Calculations on monoclinic GaAl5P6 (space group Cm) ((100) in-plane biaxial strain of +3%) with GLLB-SC yield a hole mass (harmonic mean over directions) of 0.375 m_e.
With DFT-PBEsol, we obtain for Cu3Au-type Pt3Sn ((110) in-plane biaxial strain of -0.75%) a density of 18.29 g/cm³, a mean distance to the nearest neighbour of 2.812 Å, a shortest distance from Sn to its first shell of neighbours of 2.812 Å, a longest distance from Sn to its first shell of neighbours of 2.859 Å and a strain normal to the (110) plane of 0.902 %.
With DFT-PBE, we obtain for tetragonal Ba2TiSnO6 (space group P4mm) ((001) in-plane biaxial strain of +1%, no out-of-plane cell relaxation) (remark: doubtful) a hole mass (harmonic mean over directions) of 1.140 m_e.
With DFT-PBEsol, we obtain for AlW2Mo3 (space group Pm) a volume of 15.3 Å³/atom.
Calculations on rhombohedral Hf4TiC2N3 (space group R3m) ([0001] axis strained uniaxially by +0.75%) with DFT (r2SCAN) yield a mean transverse strain of -0.152 %.
Calculations on rhombohedral LaScO3 (space group R-3c) with DFT-PBE yield a calculated smallest direct gap of 4.072 eV. Experiment gives LaScO3 (Pnma) a band gap of 6.0 eV (onset of optical conductivity).
With DFT-PBEsol, we obtain for SnGe5Si2 (space group P3m1) (P3m1 order with 40% unlike pairs) a calculated band gap of 0.00 eV.
Calculations on monoclinic Y2O3 (space group C2/m) with HSE06@PBE yield a calculated band gap of 5.76 eV. Measurements on Y2O3 (Ia-3) find a band gap of 5.6 eV (approximate value).
With r²SCAN+rVV10, we obtain for monoclinic NbPt3Se8 (space group P2/m) (remark: doubtful: it includes the strain energy of another functional's geometry) a formation energy of -0.49 eV/atom.
With PBE+D4, we obtain for MgI2 (space group R-3m) (-2.4% biaxial strain in the (0001) plane, other dimensions held) a lowest optical phonon at the zone centre (negative if imaginary) of 67.28 cm⁻¹.
Calculations on hexagonal La5Pb3 (space group P6_3/mcm) ((0001) in-plane biaxial strain of +1.2%) with DFT (r2SCAN) yield a density of states within about 0.4 eV of the Fermi level of 0.923 states/eV per atom, an energy relative to the unstrained cell of 3.362 meV/atom and a mean in-plane stress, positive in tension of 1.236 GPa.
With DFT-PBE, we obtain for tetragonal SrGa4 (space group I4/mmm) a calculated band gap of 0.00 eV.
Calculations on tetragonal ThIr2Si2 (space group P4/nmm) with DFT (r2SCAN) (remark: without LO-TO splitting) yield a highest zone-center phonon of 434 cm-1.
With DFT-PBEsol, we obtain for a free-standing 2D crystal of TiMoTe4 (ε = +2% along the shortest lattice translation, zero transverse strain) a mean distance to the nearest neighbour of 2.729 Å, a height between the outermost atoms of 4.156 Å, a shortest distance from Ti to its first shell of neighbours of 2.724 Å and a longest distance from Ti to its first shell of neighbours of 3.344 Å.
With DFT-PBE, we obtain for trigonal MgCd3Se2Te2 (space group P3m1) an elastic constant C33 of 63.73 GPa, an elastic constant C44 of 11.83 GPa, a Poisson's ratio (Hill average) of 0.343, a longitudinal speed of sound in a polycrystal of 3.394 km/s, a transverse speed of sound in a polycrystal of 1.659 km/s and an elastic Debye temperature of 174.2 K.
With DFT-PBE, we obtain for NaCl-type InAs a density of states within about 0.2 eV of the Fermi level of 0.560 states/eV per atom and a mean Fermi velocity of 8.264 10⁵ m/s.
With r²SCAN+D3(BJ), we obtain for trigonal ordered In0.5Al0.5N (space group P3m1) (remark: without LO-TO splitting) a highest zone-center phonon of 733 cm-1.
With GLLB-SC, we obtain for monoclinic Ga3AlPAs3 (space group Cm) ((010) in-plane biaxial strain of +0.8%) a calculated band gap of 1.57 eV.
With DFT-PBE, we obtain for Ge2SnN4 (space group P21/m) a density of 5.349 g/cm³, a mean distance to the nearest neighbour of 1.887 Å, a lattice constant a of 8.368 Å, a lattice constant b of 3.227 Å, a lattice constant c of 8.430 Å and a β of the conventional cell of 119.2 °.
Calculations on a free-standing 2D crystal of WTeSe (biaxial strain ε∥ = +0.75%) with DFT-PBE yield an ionization potential of 4.84 eV.
Calculations on monoclinic TaNbO5 (space group P2/m) ((001) in-plane biaxial strain of +1.5%) with DFT-PBE yield a lattice constant a of 5.842 Å, a lattice constant b of 3.655 Å, a lattice constant c of 11.99 Å, a density of 4.592 g/cm³, a mean distance to the nearest neighbour of 1.866 Å and a shortest distance from O to its first shell of neighbours of 1.808 Å.
Calculations on orthorhombic GeS (space group Pnma) (+2.4% biaxial strain in the (100) plane) with GW (G₀W₀@PBE) yield a calculated smallest direct gap of 1.906 eV. When unstrained GeS (Pnma) is measured, the smallest direct gap is 1.6 eV (single crystal, room-temperature absorption).
With DFT-PBEsol, we obtain for rhombohedral ordered SnTe0.75Se0.25 (space group R3m) (using the Ge4Te3Se cell parameters) a bulk modulus of 94 GPa.
Calculations on orthorhombic Ba2Sn3 (space group Immm) with DFT-PBE (remark: without LO-TO splitting) yield a highest zone-center phonon of 111 cm-1.